Simulation summary

With DFT (LDA), we obtain for Pb2InNbO6 [P4/mmm] a volume per atom of 13.4 A^3/atom. Calculations on ordered InSe0.25S0.75 [P-3m1] (ε_biax = +2% in the (0001) plane) with PBE+D3(BJ) yield a volume per atom of 27.8 A^3/atom. With MACE-MPA-0 (machine-learned potential), we obtain for AsNa3 [P63/mmc] a volume per atom of 25.4 A^3/atom. As measured, it has a volume of 25.17 Å³/atom (diffraction). Calculations on LiNbO3-type LiO3Ta (ε_biax = +0.75% in the (0001) plane) with DFT-PBEsol yield a volume per atom of 10.6 A^3/atom. When unstrained LiO3Ta (R3c) is measured, the volume is 10.56 Å³/atom (diffraction). With DFT (LDA), we obtain for ordered YSc0.5In0.5N2 [Cm] a volume per atom of 12.8 A^3/atom. With PET-OMat-S (machine-learned potential), we obtain for ordered Hf0.5Zr0.5O2 [Pmmn] (ε_biax = -0.8% in the (001) plane) a volume per atom of 11.3 A^3/atom. Calculations on GeSiSn [Pmm2] (uniaxial [001] strain of -1.5%) with PET-OMAD-S (machine-learned potential) yield a volume per atom of 25.2 A^3/atom. With r²SCAN+rVV10, we obtain for ordered NbMoSe2.5Te1.5 [Pm] (uniaxial [001] strain of +1.6%) (remark: doubtful: the cell may not be fully relaxed) a volume per atom of 23.7 A^3/atom.